Compound & Space group & System & Method & Remark & Result & expt. \\
\hline
Lu$_2$CH$_2$ & #119 & - & PET-OMAD-S (machine-learned potential) & - & heat of formation -0.12 eV atom⁻¹ & - \\
HfZrN$_2$ & #187 & - & AM05 & - & volume 11.5 Å³ per atom & - \\
SiGe & #156 & - & PW91 & doubtful: it includes the strain energy of another functional's geometry & heat of formation 0.02 eV atom⁻¹ & - \\
PtNiGe & I-4m2 & -1.5% biaxial strain in the (001) plane & GGA-PBE & - & strain component in the direction normal to (001) 2.356 % & - \\
Mg$_2$GeSiP$_4$ & #82 & at p = 10 GPa & GGA-PBE & - & calculated E$_g$ 0.32 eV & - \\
Al$_7$GaN$_8$ & #156 & at p = 4.5 GPa & GLLB-SC & - & electron effective mass 0.35 m₀ & - \\
InScGeSiO$_7$ & #1 & - & MACE-MPA-0 (machine-learned potential) & - & heat of formation -2.55 eV atom⁻¹ & - \\
AuSbV$_2$O$_7$ & #5 & +1.5% (001) biaxial strain & PET-MAD-S 1.6+D3(BJ) (machine-learned potential) & - & volume 14.5 Å³ per atom & - \\
NbHfN$_2$ & #187 & - & MACE-MPA-0 (machine-learned potential) & without LO-TO splitting & ω$_{max}$(Γ) 360 cm⁻¹ & - \\
PbRbI$_2$Br & #123 & at p = 3 GPa & PET-OMAD-S (machine-learned potential) & without LO-TO splitting & ω$_{max}$(Γ) 158 cm⁻¹ & - \\
ZB InP & - & strained +3.6% in shear between [110] and [001] & PET-OMAD-S (machine-learned potential) & without LO-TO splitting & ω$_{max}$(Γ) 299 cm⁻¹ & unstrained InP (zinc blende (B3), F-43m): highest zone-centre phonon = 306.9 cm⁻¹ (confocal micro-Raman) \\
NaCr11O17 & R3m & - & r²SCAN & - & net magnetization 1.14 μB/atom & - \\
SnZrSr$_2$O$_6$ & #83 & +1% (001) biaxial strain & rigid-ion Morse (force field) & - & volume 14.0 Å³ per atom & - \\
hexagonal GeSb4Te7 & P-3m1 & -2.4% biaxial strain in the (0001) plane & rVV10 & - & volume 32.4 Å³ per atom & - \\
Sn$_2$AlAgNa$_4$ & #12 & - & GGA-PBEsol & - & cell length a 7.847 Å; b-axis length 9.551 Å; unit cell dimension c 5.557 Å; density ρ 3.705 g/cm³; mean nearest-neighbor separation 2.962 Å; conventional-cell β 92.17 ° & - \\
2H-AgInO2 & P63/mmc & - & GGA-PBEsol & - & lowest Γ-point phonon frequency excluding acoustic modes (imaginary reported as negative) 28.89 cm⁻¹ & - \\